Computed values

When SnTe₂ in No. 194 is calculated with TPSS (remark: doubtful), the DOS within ~0.2 eV of EF is 0.422 states/eV per atom. When HfZrZn₂Ga₄ in No. 139 (+1% equibiaxial strain in (110)) is calculated with PET-OMat-S (machine-learned potential), the volume per atom is 17.0 A^3/atom. When FeAuBi₄ in No. 10 is calculated with PBEsol+DMFT, the long-time d-shell moment in the paramagnet (maximum over sites) is 1.070 Bohr magnetons, the maximum short-time (τ = 0) d-shell moment is 1.955 Bohr magnetons and the quasiparticle mass enhancement is 2.153. When Ta₄CoNi₃Si₄ in No. 25 is calculated with LDA, the DOS within ~0.4 eV of EF is 0.444 states/eV per atom. When BaLa₂MnS₅ in No. 140 (ferromagnetic order) is calculated with vdW-DF-C09, the largest local magnetic moment (spin contribution) is 4.205 Bohr magnetons. Experimentally, BaLa2MnS5 (I4/mcm) has an ordered moment of 4.21 μB (for Mn, at 7 K, by neutron diffraction, on a powder). We ran PET-OMat-S (machine-learned potential) on WFe₂Ni in No. 123 (remark: without LO-TO splitting) and found that its ω_max(Γ) is 270 cm⁻¹. We ran PBEsol on YB₆ in No. 221 (+2% equibiaxial strain in (110)) and found that its theoretical band gap is 0.00 eV. We ran HSE06 on CdCr₂VO₆ in No. 146 (R3 ordered phase, 100% dissimilar pairs) and found that its net spin moment is 0.70 μ_B/atom. When BaSrCrSnO6 in F-43m (+3% biaxial strain in the (001) plane) is calculated with MS0, the net spin moment is 0.20 μ_B/atom. We ran PBEsol on Sc₄CoCu₃ in No. 123 (-1.2% equibiaxial strain in (001)) (remark: doubtful) and found that its net spin moment is 0.04 μ_B/atom. We ran HSE06+D3(BJ) on Hf₂Pt₂S₃Se₅ in No. 156 (pressure: 4 GPa) and found that its theoretical band gap is 0.18 eV. We ran rev-vdW-DF2 on In2Ge2O5 in P-3m1 and found that its volume per atom is 13.6 A^3/atom.